* Ba₂IrTaO₆ (space group Fm3̄m): DFT-r2SCAN calculated least direct gap 1.92 eV
* Ba3Y2F12 (space group P4/mbm): DFT-HSE06 calculated least direct gap 9.40 eV, calculated band gap with spin-orbit coupling 9.39 eV
* Mg3AlSb2P (space group C2221): DFT-HSE06 calculated least direct gap 1.24 eV, calculated band gap with spin-orbit coupling 1.03 eV
* ordered CsIn₀.₅Ga₀.₅F₃ (space group R3): DFT-HSE06 calculated least direct gap 5.42 eV, calculated band gap with spin-orbit coupling 5.18 eV
* HfTaO₃N (space group P2₁/c): DFT-HSE06 calculated least direct gap 3.63 eV; vs measured: Ta0.5Hf0.5N0.5O1.5 (alloy, P21/c): smallest direct gap = 2.66 eV (diffuse reflectance)
* AgAlSeS (space group Pna21): DFT-HSE06 calculated least direct gap 2.89 eV, calculated band gap with spin-orbit coupling 2.86 eV
* Cu₂Mg₂(SO₄)₃ (space group Pbcn): DFT-HSE06 calculated least direct gap 4.30 eV
* DyYF6 (space group P321): DFT-HSE06 (remark: 4f levels left out) calculated least direct gap 10.13 eV